Computed values

DFT (r2SCAN) gives ZnGeN2 [R3m] a heat of formation of -0.13 eV per atom.
SevenNet-l3i5 (machine-learned potential) gives Ga2CO [P-6m2] an elastic constant C44 of 78.34 GPa, a ν (Hill average) of 0.336, a polycrystalline longitudinal sound velocity of 6.489 km/s, a shear sound speed (polycrystalline) of 3.223 km/s and a θD^el of 472.2 K.
DFT (PBE) gives MnLaYO4 [I4mm] a V/N of 13.1 Å3/atom.
r2SCANh gives Ge9Si [I-4m2] (sheared by +2.25% between the [100] and [001] axes) (remark: doubtful: the step to a band edge, which was taken from another method's bands, may not hold here) a theoretical band gap of 0.72 eV.
PBE+D3(BJ) gives SnCSi2O8 [C2] (-1.5% biaxial strain in the (010) plane) a conduction-band effective mass of 0.65 m_0.
DFT (r2SCAN) predicts that Sr2SnTiO6 [P4/mmm] (remark: doubtful) has a hole conductivity effective mass (directional harmonic mean) of 1.142 m_0.
DFT (PBE) gives Y2Ga2AlInN6 [P1] (50% unlike-species pairs, P1 ordering) a theoretical band gap of 2.10 eV.
DFT (PBE) predicts that Sb2FeGaO6 [R3] (remark: doubtful: the k-points may have missed a band edge, or a crossing of bands) has a hole conductivity effective mass (directional harmonic mean) of 1.971 m_0.
PBE+D3(BJ) predicts that WMo2ReS8 [P3m1] ((0001) plane strained biaxially by +1%) has a perpendicular strain ε⊥ along the (0001) normal of -0.462 %.
HSE06@PBE predicts that cubic LaAlO3 (uniaxial strain ∥ [001]: -3%, transverse dimensions constant) has a theoretical smallest direct gap of 5.112 eV. Experiment gives unstrained LaAlO3 (R-3c) a band gap of 5.6 eV (single crystal, optical measurement).
rSCAN predicts that WC-type CrC [P-6m2] ((0001) plane strained biaxially by -3%) has a V/N of 7.8 Å3/atom.
DFT (r2SCAN) gives Pb3Zr2O7 [I4/mmm] (under an applied pressure of 12 GPa) a hole conductivity effective mass (directional harmonic mean) of 0.516 m_0.
LAK predicts that Sr2ScNbO6 [I4/m] (+3% uniaxial strain along [100]) (remark: doubtful: the result may have an error that comes from the set-up or the analysis) has a conduction-band effective mass of 0.82 m_0.
LDA+U predicts that TiCu3O4 [P2/m] (under an applied pressure of 4.5 GPa) has a max. atomic spin moment ms of 0.686 μ_B.
DFT (PBEsol) predicts that MgCdZnO3 [Cm] ((001) plane strained biaxially by +1%) (remark: doubtful) has a hole conductivity effective mass (directional harmonic mean) of 0.603 m_0.
RPBE predicts that hexagonal ZnS (wurtzite input cell) has a theoretical smallest direct gap of 2.260 eV. Experiment gives it a band gap of 3.91 eV (2H, 2 K, gap at Gamma).
DFT (PBEsol) gives AuBiAsCl [R3m] a volumetric mass density of 8.574 g/cm3, a mean distance to the closest neighbouring atom of 2.752 Å, a lattice constant a of 3.857 Å, a lattice constant c of 23.28 Å and an average distance from the Bi site to its 7 nearest neighbors of 2.985 Å.
DFT (r2SCAN) gives VN [P6_3/mmc] an elastic constant C33 of 827.9 GPa, an elastic constant C44 of 297.4 GPa, a ν (Hill average) of 0.235, a polycrystalline longitudinal sound velocity of 10.07 km/s, a shear sound speed (polycrystalline) of 5.926 km/s and a θD^el of 953.6 K. In the lab, VN (Fm-3m) shows a Poisson's ratio of 0.256 (film, VRH average of measured elastic constants). In the lab, VN (NaCl type, Fm-3m) shows a Debye temperature of 527 K (298 K, diffraction, X-ray Debye-Waller factors).
PET-OMat-S+D3(BJ) (machine-learned potential) predicts that WMoSe4 [P-6m2] ((0001) plane strained biaxially by +1.5%) has a lowest ω_opt(Γ) (< 0 if imaginary) of 23.69 1/cm.
DFT (PBE) predicts that GaY4N5 [R3m] has a conduction-band effective mass of 0.21 m_0.
DFT (PBE) gives Nb2MoRu9 [P4/mmm] ((110) plane strained biaxially by -3%) a density of states N(E) averaged over approximately EF ± 0.4 eV of 1.014 states/eV per atom, a strain energy per atom of 50.43 meV per atom and a ⟨σ∥⟩ (tension positive) of -18.67 GPa.
MACE-MPA-0 (machine-learned potential) gives TiMoCo4 [F-43m] an incompressibility of 175 GPa.
DFT (LDA) predicts that SnCdSeTe [P4mm] has a V/N of 26.3 Å3/atom.
DFT (LDA) predicts that SiSn [P6_3mc] ((0001) plane strained biaxially by +1%) has a theoretical band gap of 0.00 eV.